DFT results

2H-WTe2 in P63/mmc was studied in DFT-LDA, where its calculated bandgap equals 0.7 eV. Experiment gives WTe2 (1T') a band gap of 0.06 eV (monolayer, film, epitaxial, approximate, spin-orbit gap, STS and ARPES).
Within GGA-PBE, cubic BaSrHfPbO6 in F-43m, cubic is found to have a calculated bandgap of 2.6 eV.
Within PBE0, monoclinic YLuCl6 in C2, monoclinic (+1% strain along [100], no Poisson relaxation) is found to have a calculated bandgap of 6.8 eV.
Within HSE03, a 2D slab of Bi2SSeTe (biaxial strain ε∥ = +1.5%) is found to have a calculated bandgap of 1.6 eV.
orthorhombic SiGe in Pmma, orthorhombic (at 3 gigapascals) was studied in HSE, where its calculated bandgap equals 0.9 eV. Measurements on Si0.5Ge0.5 (alloy, amorphous) find an optical gap of 1.43 eV (film, hydrogenated a-Si,Ge:H, about 50 at.% Ge, magnetron sputtered, Tauc plot).
monoclinic ScInGa2O6 in Cm, monoclinic was studied in GGA-PBE, where its calculated bandgap equals 1.9 eV.
Within revTPSS, orthorhombic CsCdClI2 in Pmmm, orthorhombic (using the CsPbClI2 cell parameters) is found to have a calculated bandgap of 1.8 eV.
Within GGA-PBE, Heusler AuCuZn2 in Fm-3m (+1% uniaxial strain along [111]) is found to have a calculated bandgap of 0.0 eV.
Within GW (G0W0 from PBE), BaSrTi2O6 in Cm is found to have a calculated bandgap of 3.6 eV. Measurements on Ba0.5Sr0.5TiO3 (alloy, Pm-3m) find an optical gap of 3.05 eV (film, spin-coated at 5500 rpm on Si, annealed at 850 C, Tauc plot from reflectance).
Within GW (G0W0 from PBE), GeSiO4 in F-43m is found to have a calculated bandgap of 7.8 eV.
A 2D slab of CrMoO6 (biaxial strain ε∥ = -1%) was studied in DFT-LDA, where its calculated bandgap equals 1.0 eV.
monoclinic YNbO4 in P21, monoclinic (at 3 gigapascals) was studied in GGA-PBE, where its calculated bandgap equals 2.5 eV. Measurements on YNbO4 (monoclinic fergusonite, C2/c) at ambient pressure find a band gap of 4.55 eV (powder, UV-vis diffuse reflectance).